formula & space group & system & functional & remark & result & measured \\
\hline
VScSiGe & Pmc2₁, orthorhombic & biaxially strained by -0.8% in the (100) plane & DFT-PBEsol & - & calculated band-gap energy 0.0 eV & - \\
Ag & Fm-3m & - & DFT (LDA) & - & volume 16 A^3/atom & volume = 17.06 Å³/atom (diffraction) \\
Ge₂SbGaTe₅ & P3m1, trigonal & - & DFT-PBE & - & density of electronic states g(E) within roughly 0.2 eV on either side of the Fermi level 0.280 states/eV per atom & - \\
Ti₂GaTlS₆ & Pmm2, orthorhombic & -0.5% uniaxial deformation along [100] & DFT-PBEsol & - & volume 23 A^3/atom & - \\
TaZrSi2 & R-3m & - & MACE-MPA-0 (machine-learned potential) & - & bulk elastic modulus 128 GPa & - \\
CrW₂O₉ & Cmmm, orthorhombic & - & DFT-PBE & - & ΔEf -1.8 eV/atom & - \\
TiZrHf₂S₂Se₆ & Cm, monoclinic & biaxially strained by +1.5% in the (100) plane & rev-vdW-DF2 & - & E_strain 3.886 meV/atom; average of the two in-plane principal stresses (tension taken as positive) 1.875 GPa & - \\
ordered Ge₀.₅Si₀.₅C & P3m1, trigonal & biaxially strained by -1% in the (0001) plane & GFN1-xTB (tight binding) & - & calculated band-gap energy 2.4 eV & - \\
Na₄SbNbAs₄ & I222, orthorhombic & - & DFT-PBE & doubtful & directional harmonic mean hole mass ⟨1/mh*⟩⁻¹ 0.822 m_0 & - \\
Al₂Ti₄CN & P3̄m1, trigonal & - & SCAN & - & calculated band-gap energy 0.0 eV & - \\
WRuO₅ & I4mm, tetragonal & - & DFT (LDA) & - & total magnetic moment per atom 0.0 μB/atom & - \\
Cs₂Ge₂Cl₃I₃ & P4̄m2, tetragonal & - & HSE06@PBE & - & calculated minimum vertical band gap 1.402 eV & - \\
rock-salt NaF & Fm3̄m, cubic & - & DFT-PBEsol & - & static dielectric constant ε0 5 & static permittivity = 5.08 (298 K, at 5 kHz) \\
Al2S3 & Cc & on the lattice of Ga2S3 & DFT-PBE & without LO-TO splitting & highest optical phonon frequency at Γ 488 cm-1 & - \\
ordered Mg₀.₂Zn₀.₈O & P3m1, trigonal & biaxially strained by +1% in the (0001) plane & DFT-PBEsol & - & strain perpendicular to the (0001) plane -1.075 % & - \\
Ca₂Rb₂AsSb & P4mm, tetragonal & - & MACE-MPA-0 (machine-learned potential) & - & volume 37 A^3/atom & - \\
21R-SiC & R3m, rhombohedral & +1.6% biaxial (0001) strain at constant perpendicular cell length & DFT-PBEsol & - & effective mass of electrons 0.43 m_0 & unstrained SiC (phase not stated): electron mass = 0.6 m_e \\
CrW₂Ta₂Ti & C2/m, monoclinic & - & DFT-PBEsol & - & volume 16 A^3/atom & - \\
Cr5Te8 & P-3m1 & -1% biaxial strain in the (0001) plane & DFT-PBE & - & lattice constant a 7.813 Å; unit-cell edge length c 6.245 Å; theoretical density 6.442 g/cm^3; average nearest-neighbor distance 2.729 Å; min. Cr–1NN distance 2.713 Å; maximum first-shell Cr–neighbour separation r_max 3.123 Å & - \\
ordered Hg₀.₅Zn₀.₅Te & P6₃mc, hexagonal & - & PBE0 & doubtful: differences from other cells or methods may come from unequal k-meshes, smearings or other settings & calculated band-gap energy 1.3 eV & - \\
Mo₅CrN₆ & P3̄m1, trigonal & - & DFT-PBE & - & theoretical density 8.752 g/cm^3; average nearest-neighbor distance 2.143 Å; lattice constant a 2.837 Å; unit-cell edge length c 16.77 Å; average of the 6 shortest interatomic distances from the Cr site 2.054 Å & - \\
Al₅Cu & Pmmn, orthorhombic & - & DFT-PBEsol & - & volume 15 A^3/atom & - \\
Cu₃Pt₇ & C2, monoclinic & - & DFT-r2SCAN & doubtful: it includes the strain energy of another functional's geometry & ΔEf -0.1 eV/atom & - \\
Cs2OsCl3Br3 & Fmm2 & - & MACE-MPA-0 (machine-learned potential) & - & lowest Γ-point phonon frequency excluding acoustic modes (imaginary reported as negative) 27.71 cm-1 & - \\